Calculated properties

[PBEsol+DMFT] LaFe2Si2N [Cmmm] (remark: not the ground state): theoretical VBM–CBM gap = 0.00 eV
[SOGGA] tetragonal GaInAg2Se4 [I-4, No. 82]: ΔE_f = -0.27 eV per atom
[HISS] tetragonal In4Fe5Mn [P4/mmm, No. 123] (remark: doubtful: the cell isn't fully relaxed): theoretical VBM–CBM gap = 0.00 eV
[HSE06+D3] orthorhombic YSeCl [Pmmn, No. 59]: theoretical minimum direct band gap = 3.329 eV
[hybrid DFT (HSE06)] trigonal RaSb2O6 [P-31m, No. 162], (0001) in-plane biaxial strain of +3%: theoretical minimum direct band gap = 3.975 eV, strain energy = 23.71 meV/atom, average in-plane stress (tensile positive) = 7.687 GPa
[hybrid DFT (HSE06)] post-aragonite CaCO3 [Pmmn, No. 59]: theoretical VBM–CBM gap = 6.28 eV
[DFT-PBEsol] orthorhombic Sn3Nb2Ge [Fdd2, No. 43], +1.2% [001] uniaxial strain: D(E) averaged from about 0.4 eV below to about 0.4 eV above E_F = 0.517 states/eV per atom, strain energy = 1.399 meV/atom, uniaxial stress σ (positive in tension) = 1.588 GPa
[DFT (r2SCAN)] orthorhombic Mo2VRuN2 [Amm2, No. 38]: atomic volume = 11.7 Å³ per atom
[M06] monoclinic In2Na2S3Te [C2, No. 5]: theoretical VBM–CBM gap = 3.32 eV
[hybrid DFT (HSE06)] trigonal CaBa2O3 [P-3m1, No. 164]: theoretical minimum direct band gap = 3.837 eV
[DFT (r2SCAN)] Ba2SiO4 [P21/m], -1.2% biaxial strain in the (100) plane: atomic volume = 17.5 Å³ per atom; vs observed: unstrained Ba2SiO4 (Pnma): volume 15.84 Å³/atom (diffraction)
[PET-MAD-S 1.6 (machine-learned potential)] monoclinic Rb2AsSnH [P21/m, No. 11]: bulk modulus = 19 GPa